Compound; Space group; Case; Functional; Remark; Result; expt.
Ta2Ag9Ni; I4/mmm; ordered, space group I4/mmm, 67% unlike pairs; DFT-r2SCAN; -; "spin polarisation near the Fermi level 27.03 %; largest spin moment on one atom 1.584 μB"; -
SnZn5Se2Te4; P3m1; -; PET-MAD-S 1.6 (machine-learned potential); -; bulk modulus 43 GPa; -
CdSn2O2Cl2; C2/m; -; r2SCAN+rVV10; -; formation energy -1.39 eV per atom; -
CaScTl6; P4/mmm; -; DFT-PBEsol; -; volume 25.5 Å³ per atom; -
hafnium(IV) sulfide; Pnma; -; GLLB-SC; -; theoretical band gap 1.23 eV; HfS2 (P-3m1): band gap = 2.06 eV (20 K, transmittance and thermoreflectance)
SrPdBr6; R-3; uniaxially strained by +2% along [1-100]; DFT (LDA); -; volume 27.7 Å³ per atom; -
CuNb13O33; C2/m; +4.5% biaxial strain in the (100) plane, other dimensions held; CAM-B3LYP; doubtful: the k-mesh, or the interpolation on it, may be too coarse; theoretical band gap 5.95 eV; -
In3Ga2BSb6; P3m1; -; M11; doubtful; theoretical band gap 2.58 eV; -
PbCdSn2Se4; P2/m; -; DFT-PBEsol; -; theoretical band gap 0.00 eV; -
W2Ir3Ru3; P-3m1; -; HSE12s+SOC; -; volume 13.9 Å³ per atom; -
CaMg3La2Ni4; C222; keeping the CaMg3La2Pt4 lattice; HISS; -; theoretical band gap 0.00 eV; -
Be4MgTe5; I-4m2; -; WC; doubtful: it includes the strain energy of another functional's geometry; formation energy -0.42 eV per atom; -
C34H16; P2_1/c; (001) plane strained biaxially by -2.25%, remaining dimensions unchanged; SCAN+rVV10; -; electron effective mass 1.21 electron masses; -
In2AlAs3; Imm2; -; mBJ; -; hole mass (harmonic mean over directions) 0.199 m_e; -
RbKCdTe; F-43m; -; optB88-vdW; -; "elastic constant C44 14.51 GPa; Poisson's ratio (Hill average) 0.263; longitudinal speed of sound in a polycrystal 2.890 km/s; transverse speed of sound in a polycrystal 1.640 km/s; elastic Debye temperature 161.9 K"; -
Mg2GeO4; Fd-3m; at 2.5 GPa; DFT-HSE06; -; "theoretical smallest direct gap 5.393 eV; hole mass (harmonic mean over directions) 0.931 m_e"; Mg2GeO4 (spinel, Fd-3m): optical gap = 5.1 eV (film, spectroscopic ellipsometry)
CaPtO3; Cmcm; shear strain of +0.75% between the [100] and [010] directions; DFT (LDA); doubtful; hole mass (harmonic mean over directions) 1.942 m_e; -
CdPbBiSb; I2_12_12_1; -; PET-OMat-S (machine-learned potential); -; volume 39.7 Å³ per atom; -
ZrSnSi2O8; I-4; -; MS-B86bl; doubtful; hole mass (harmonic mean over directions) 1.657 m_e; -
Hf3RhNi2Al3; P-62m; -; DFT-r2SCAN; -; "elastic constant C33 183.3 GPa; elastic constant C44 105.5 GPa; Poisson's ratio (Hill average) 0.322; longitudinal speed of sound in a polycrystal 5.052 km/s; transverse speed of sound in a polycrystal 2.591 km/s; elastic Debye temperature 343.0 K"; -
AuNiF6; P-3; -; DFT-r2SCAN; -; magnetic moment 0.12 μB per atom; -
Rh2Au4In7Sn; Pm; -; DFT-r2SCAN; -; volume 22.1 Å³ per atom; -
Sc4Sb2PS; P4/mmm; -; PET-OMAD-S (machine-learned potential); -; "shear modulus (Hill average) 48.25 GPa; Young's modulus (Hill average) 121.6 GPa; elastic constant C11 205.1 GPa; elastic constant C12 22.82 GPa; elastic constant C13 25.05 GPa; elastic constant C33 204.3 GPa"; -
Lu2SSe2; Immm; [001] axis strained by +2%, remaining dimensions unchanged; mTASK; -; electron effective mass 0.44 electron masses; -